Simulation summary

Q: What does DFT-PBE give for monoclinic CoRh (space group C2/m)?
A: The volume is 12.7 Å^3/atom.

Task: estimate the DFT-PBEsol result for β-germanium nitride (remark: doubtful).
Answer: heat of formation -0.14 eV/atom
In the lab, Ge3N4 (phase not stated) shows a formation enthalpy of -15.7 kcal/mol (298 K).

Task: estimate the DFT-PBEsol result for monoclinic LiZn2O3 (space group C2/c).
Answer: average distance from the Zn site to its first coordination shell 2.064 Å

Q: What does DFT-PBEsol give for trigonal TiSiC2 (space group P3m1) (P3m1 configuration, 25% heteroatomic pairs)?
A: The relative energy E_rel (reference: P63mc ordering) is -35.43 meV/atom.

Q: What does HSE03 give for trigonal Al2ScN3 (space group P3m1) (+1.5% uniaxial deformation along [1-100])?
A: The calculated energy gap is 4.09 eV.

Task: estimate the GW (G0W0@PBE) result for cubic perovskite potassium tantalate.
Answer: calculated energy gap 3.19 eV
As measured, it has a band gap of 3.6 eV (powder, diffuse reflectance absorption spectroscopy).

Q: What does DFT (LDA) give for an atomically thin sheet of Mo3SnTe8 (isotropic in-plane strain of -1.2%) (remark: doubtful)?
A: The work function is 4.73 eV.

Task: estimate the DFT-r2SCAN result for cubic diamond (carbon) ((111)-plane biaxial strain: +0.75%).
Answer: calculated lowest direct band-gap energy E_dir 5.708 eV
When unstrained C (diamond, Fd-3m) is measured, the smallest direct gap is 7.3 eV (Γ25'v to Γ15c).

Task: estimate the MACE-MPA-0 (machine-learned potential) result for orthorhombic CoPt2Fe (space group Pmmm).
Answer: Hill-averaged shear modulus G_H 95.42 GPa, isotropic Young's modulus in the Voigt–Reuss–Hill (VRH) scheme 249.3 GPa, VRH Poisson's ratio 0.306, longitudinal wave velocity of the polycrystalline aggregate 4.749 km s⁻¹, polycrystalline shear wave velocity 2.509 km s⁻¹ and Debye characteristic temperature from elastic data 347.9 K

Task: estimate the DFT-PBEsol result for rhombohedral MgCdS2 (space group R-3m) ((0001)-plane biaxial strain: -1.5%).
Answer: harmonic mean of the directional hole effective masses 0.689 m_0

Task: estimate the DFT (LDA) result for monoclinic lithium tellurite (space group Cc) ((100)-plane biaxial strain: +0.5%).
Answer: volume 11.8 Å^3/atom
Experiment gives unstrained Li2TeO3 (C2/m) a volume of 27.53 Å³/atom (diffraction).

Task: estimate the WC result for monoclinic Cd2SnSiN4 (space group Pc) (strained +1.5% in shear between [010] and [001]).
Answer: conduction-band effective mass 0.13 m_0

Task: estimate the DFT-PBEsol result for rhombohedral Ba2PCl (space group R-3m) ((10-10)-plane biaxial strain: +1.5%).
Answer: strain energy per atom 2.305 meV/atom and ⟨σ_∥⟩ (tension positive) 0.770 GPa

Q: What does DFT-PBE give for thortveitite-type zinc pyrovanadate?
A: The a-axis lattice constant is 7.081 Å, the b-axis length is 8.446 Å, the c lattice constant is 5.085 Å, the theoretical density is 3.987 g cm⁻³, the average nearest-neighbour interatomic distance is 1.768 Å and the lattice parameter β (conventional cell) is 109.3 degrees.

Q: What does DFT-PBE give for hexagonal Sc2AlBi3 (space group P-6m2)?
A: The volume is 27.8 Å^3/atom.

Task: estimate the DFT-r2SCAN result for Fe2MnO5 (space group Cmcm).
Answer: net magnetic moment μ 1.62 μB/atom

Task: estimate the DFT-PBEsol result for SnSiO4 (space group Cmmm) (+1% biaxial strain in the (001) plane, other dimensions held) (remark: without LO-TO splitting).
Answer: maximum zone-center phonon frequency (no LO-TO splitting) 799 cm-1

Task: estimate the PBE+U result for tetragonal EuCo9Si4 (space group I4/mcm).
Answer: a-axis lattice constant 7.741 Å and c lattice constant 11.51 Å

Task: estimate the DFT-PBE result for 8H-silicon carbide (space group P6_3mc) ((10-10)-plane biaxial strain: -1.5%).
Answer: calculated energy gap 1.64 eV
In the lab, unstrained SiC (8H, P63mc) shows a band gap of 2.86 eV (indirect, exciton gap).

Q: What does DFT-PBE give for orthorhombic RuCoNiSi6 (space group Imm2) ((001)-plane biaxial strain: +0.5%)?
A: The longest Si–neighbour distance in the first coordination sphere is 2.956 Å and the strain perpendicular to the (001) plane is -0.526 %.

Task: estimate the DFT-PBE result for kesterite-type CZTSe (-2.25% uniaxial deformation along [001]).
Answer: mean strain normal to the load axis 0.864 %

Task: estimate the DFT-r2SCAN result for trigonal In5AlP5As (space group P3m1) (+2.4% axial strain along [1-100] at fixed cross-section).
Answer: harmonic mean of the directional hole effective masses 0.190 m_0, strain energy per atom 5.437 meV/atom and uniaxial stress (+ tensile, − compressive) 2.826 GPa

Task: estimate the PET-OMat-S (machine-learned potential) result for tetragonal K2TaVO6 (space group P4mm).
Answer: lowest zone-centre optic mode frequency (negative when imaginary) -279.2 cm-1

Task: estimate the DFT-r2SCAN result for trigonal SnSi7 (space group P3m1) (+1.2% uniaxial deformation along [0001]).
Answer: a-axis lattice constant 3.916 Å, c lattice constant 13.20 Å, theoretical density 2.988 g cm⁻³, average nearest-neighbour interatomic distance 2.400 Å, shortest Si–neighbor distance in the first coordination shell 2.367 Å and longest Si–neighbour distance in the first coordination sphere 2.620 Å

Task: estimate the MACE-MPA-0 (machine-learned potential) result for rhombohedral BaSrO2 (space group R-3m).
Answer: volume 19.6 Å^3/atom

Q: What does DFT-PBE give for rhombohedral Mg3ZnSi2O8 (space group R-3m) ((0001)-plane biaxial strain: +0.8%) (remark: doubtful)?
A: The harmonic mean of the directional hole effective masses is 1.418 m_0.

Q: What does HSE06@PBE give for SnO (space group Cmc21) (at 0.5 GPa)?
A: The calculated energy gap is 1.89 eV.
Measurements on SnO (P4/nmm) at ambient pressure find a band gap of 0.7 eV (indirect, optical absorption).

Q: What does DFT-PBE give for In3ScO6 (space group R3) (on the lattice of In3GaO6)?
A: The calculated lowest direct band-gap energy E_dir is 2.356 eV.

Q: What does DFT-PBEsol give for Mg3ZnO4 (space group Cmmm) (+1.2% biaxial strain in the (001) plane)?
A: The lowest zone-centre optic mode frequency (negative when imaginary) is 150.9 cm-1 and the average high-frequency dielectric constant is 3.626.

Q: What does DFT-r2SCAN give for an atomically thin sheet of GeSb2S4 (isotropic in-plane strain of -1%) (remark: doubtful)?
A: The IP is 5.02 eV.

Task: estimate the DFT-PBEsol result for Cd4HgSe2Te3 (space group Imm2) (-0.5% biaxial strain in the (100) plane).
Answer: a-axis lattice constant 4.525 Å, b-axis length 4.482 Å, c lattice constant 31.20 Å, theoretical density 6.251 g cm⁻³, average nearest-neighbour interatomic distance 2.726 Å and shortest Hg–neighbor distance in the first coordination shell 2.799 Å

Task: estimate the MS2 result for TiMo2SiC4 (space group P3m1) (P3m1 order with 20% unlike pairs).
Answer: calculated energy gap 0.00 eV